First-principles data

When a free-standing 2D crystal of tin zirconium fluoride (SnZrF6) (P2/c) (1 layer) is calculated with PBE0@PBE, the computed electronic band gap is 7.08 eV. We ran B3LYP on sodium lithium antimonide (NaLi2Sb) (P63mc) and found that its computed electronic band gap is 2.07 eV. We ran PBE+D3(BJ) on MnFeSeTe (Pmm2) and found that its computed electronic band gap is 0.00 eV. We ran HSEsol on the (010) surface plane of indium scandium aluminum nitride (In2ScAlN4) (Cm) (5.2 Å film) and found that its computed electronic band gap is 1.68 eV. When the (100) surface of ZrTiO4 (Pmn21) (5.8 Å film) is calculated with HSE, the computed electronic band gap is 5.76 eV. In the lab, bulk ZrTiO4 (alloy, Pbcn) shows a band gap of 3.65 eV (diffuse reflectance at room temperature). We ran GGA-PBE on a slab cut parallel to the (001) plane of magnesium zinc oxide (MgZnO2) (about 9 Å thick ({100} on the underlying cubic axes), with Sn for the outermost Zn) and found that its computed electronic band gap is 1.83 eV. When Na4Mg2Se3S (Fmm2) is calculated with GGA-PBEsol, the computed electronic band gap is 2.30 eV. When the (100) surface plane of rutile WO2 (P42/mnm) (12.4 Å film) is calculated with r²SCAN+rVV10, the computed electronic band gap is 0.00 eV. When the (100) surface plane of TaNbAsP (Imm2) (10.2 Å film) is calculated with GGA-PBE, the computed electronic band gap is 0.00 eV. We ran GLLB-SC on B1 MgO and found that its computed electronic band gap is 8.40 eV. In the lab, it shows a band gap of 7.83 eV. When a slab cut parallel to the (10-10) plane of aluminum nitride (AlN) (about 8 Å thick, with B for the outermost Al) is calculated with GGA-PBE, the computed electronic band gap is 3.32 eV. When a sheet of 1T-SnSe2 (P-3m1) (4 layers) is calculated with HSE06@PBE, the computed electronic band gap is 1.30 eV. As measured, bulk SnSe2 (P-3m1) has a band gap of 1.2 eV (300 K, optical absorption).